Computed values

When trigonal CdMnPI (space group No. 156) is calculated with PET-OMat-S (machine-learned potential), the C44 is 1.66 GPa and the ν (Hill average) is 0.428.

When CdPb4Se5 (space group I-4m2) is calculated with DFT (PBEsol), the electron effective mass is 0.56 m_0.

We ran DFT (LDA) on tetragonal zinc oxide (space group No. 136) (remark: doubtful) and found that its ε(0) is 9. As measured, ZnO (P63mc) has a static permittivity of 8.75.

We ran PET-MAD-S 1.6 (machine-learned potential) on Y2In3AlN6 (space group Amm2) and found that its cell volume per atom is 13 Å^3/atom.

When cubic TlLa3 (space group No. 221) (+0.5% (001) biaxial strain) is calculated with DFT (PBEsol), the cell volume per atom is 31 Å^3/atom. Measurements on unstrained TlLa3 (Pm-3m) find a volume of 33.75 Å³/atom (diffraction).

When tetragonal SnTiPb2O6 (space group No. 107) is calculated with DFT (PBEsol), the unit-cell parameter a is 5.657 angstrom, the cell parameter along the c axis is 8.084 angstrom, the density is 8.690 g/cm^3, the mean nearest-neighbor separation is 2.076 angstrom, the d_min(Ti–first shell) is 1.875 angstrom and the longest Ti–neighbour distance in the first coordination sphere is 2.051 angstrom.

We ran DFT (PBEsol) on β-lead fluoride (+1.2% (001) biaxial strain) and found that its calculated smallest valence-to-conduction band gap at the same k-point is 4.423 eV. In the lab, unstrained PbF2 (CaF2 type, Fm-3m) shows a band gap of 5.0 eV (approximate).

We ran PET-OMat-S (machine-learned potential) on trigonal AlGa5Sb6 (space group No. 156) and found that its cell volume per atom is 30 Å^3/atom.

When trigonal AlYN2 (space group No. 156) (constrained to the InAlN2 lattice) is calculated with GW (G0W0@PBE), the calculated electronic band gap is 2.6 eV.

When monoclinic PtGeSb2TeSe4 (space group No. 8) is calculated with DFT (PBE), the formation energy from the elements is -0.1 eV per atom.

When SiO2 (space group P6322) (-0.75% biaxial strain in the (11-20) plane) is calculated with DFT (PBE), the cell volume per atom is 16 Å^3/atom. In experiments on unstrained SiO2 (P3221), the volume is 12.55 Å³/atom (diffraction).

We ran DFT (PBEsol) on monoclinic Hg2CdS3 (space group No. 8) (-1% (100) biaxial strain) and found that its cell volume per atom is 25 Å^3/atom.